Simulation summary

DFT (r2SCAN) gives glaserite-type LuO8P2Rb3 a computed band gap of 5.54 eV. GW (G₀W₀@r²SCAN) gives half-Heusler LiMgP [F-43m] (start: r²SCAN) a computed band gap of 2.74 eV. Experiment gives LiMgP (F-43m) a band gap of 2.3 eV (cubic MgAgAs type (C1b, half-Heusler), powder, 300 K, UV-Vis diffuse reflectance). r²SCAN+rVV10 gives CsRbCr2Br6 [Pc] a computed band gap of 1.31 eV. r²SCAN+U gives F6MnSn [No. 148] a computed band gap of 3.01 eV. DFT (PBE) predicts that BCr [No. 62] has a computed band gap of 0.00 eV. Experiment gives BCr (orthorhombic, Bf type, Cmcm) a band gap of 0 eV (metallic, no gap). TASK gives Cl4Na2Zn [No. 227] a computed band gap of 6.47 eV. DFT (PBEsol) predicts that CuGa4MnS8 [No. 1] has a computed band gap of 0.00 eV. HSE06 with spin-orbit coupling gives BiKTe2 [No. 166] a computed band gap of 0.82 eV. hybrid DFT (HSE06) gives Pd3Se2S4 [P21/c] a computed band gap of 1.47 eV. DFT (r2SCAN) predicts that BaHgO2 [No. 166] has a computed band gap of 2.89 eV. DFT (PBEsol) gives F12Fe3Ga [No. 167] a computed band gap of 1.58 eV. DFT (r2SCAN) gives FeLiPd2 [No. 225] a computed band gap of 0.00 eV.